Computed values

| Compound | Symmetry | Theory | Remark | Volume [Å3/atom] | measured |
|---|---|---|---|---|---|
| Mg2HfZrTi2O10 | Cm | PBEsol | - | 12.3 | - |
| Na3SbS4 | I-43m | r2SCAN | - | 23.1 | Na3SbS4 (P-421c): volume = 23.39 Å³/atom (diffraction) |
| Sc5InO9 | Cm | PBEsol | - | 11.2 | - |
| ordered CdHf0.5Zr0.5O3 | R3 | LDA | - | 12.4 | - |
| ordered Sc0.75Ga0.25N | C2/m | PBEsol | doubtful: it relaxed to a cell whose proportions differ from the given one's by over 8% | 10.8 | - |
| Li2CdGeO4 | C222_1 | PBE | - | 12.9 | Li2CdGeO4 (Pmn21): volume = 11.65 Å³/atom (diffraction) |
| GaB2N3 | Imm2 | r2SCAN | - | 7.5 | - |
| SnPbSe2 | P4/mmm | r2SCAN | - | 28.4 | - |